Calculations on cubic perovskite ZrBaO3 with DFT (r2SCAN) yield an average volume per atom of 14.9 Å³/atom. When it is measured, the volume is 14.73 Å³/atom (diffraction).
With r²SCAN+rVV10, we obtain for Ga2Fe2S5 [P-3m1, trigonal] an average volume per atom of 18.9 Å³/atom.
Calculations on GaSr3Na3P4 [P63mc, hexagonal] with r²SCAN+rVV10 yield an average volume per atom of 25.2 Å³/atom. Experimentally, it has a volume of 25.49 Å³/atom (diffraction).
With r²SCAN+U, we obtain for Co4YBaO7 [Cmc21, orthorhombic] an average volume per atom of 13.7 Å³/atom. In experiments on Co4YBaO7 (P63mc), the volume is 13.54 Å³/atom (diffraction).
With DFT (r2SCAN), we obtain for InMo6S8 [R-3] an average volume per atom of 18.6 Å³/atom.
With DFT (r2SCAN), we obtain for La2BaO4 [Cmcm, orthorhombic] an average volume per atom of 18.4 Å³/atom.
With DFT (r2SCAN), we obtain for Ti6CO2 [P-31m, trigonal] an average volume per atom of 12.4 Å³/atom.
With DFT (r2SCAN), we obtain for NaOCN [R3m, rhombohedral] an average volume per atom of 13.9 Å³/atom. In the lab, NaOCN (R3m) shows a volume of 13.93 Å³/atom (diffraction).